Calculated properties

Q: What does HSE06@PBE give for monoclinic ordered Sn₀.₅Si₀.₅O₂ in P2₁, #4 (ε_biax = +1% in the (010) plane)?
A: The computed bandgap energy is 4.20 eV.

Task: estimate the GLLB-SC result for orthorhombic HfSnO₄ in Cmmm, #65.
Answer: computed bandgap energy 4.56 eV

Q: What does HSE06@PBE give for monoclinic CdHfSi₂O₇ in C2, #5?
A: The computed bandgap energy is 5.46 eV.

Q: What does HSE06@PBE give for cubic perovskite caesium tin bromide?
A: The computed bandgap energy is 0.89 eV.

Task: estimate the LAK result for trigonal PbAl₂TiO₆ in P3̄m1, #164.
Answer: computed bandgap energy 0.00 eV

Task: estimate the r²SCAN result for cadmium(II) telluride (CdTe).
Answer: computed bandgap energy 1.16 eV
In experiments on it, the band gap is 1.5 eV (bulk).

Q: What does LDA give for tetragonal Ba₂ScTaO₆ in P4/mmm, #123?
A: The computed bandgap energy is 1.05 eV.
As measured, Ba2ScTaO6 (Fm-3m) has a band gap of 4.66 eV (powder, diffuse reflectance).

Q: What does HSE give for trigonal SrMg₂As₂ in P3̄m1, #164?
A: The computed bandgap energy is 1.96 eV.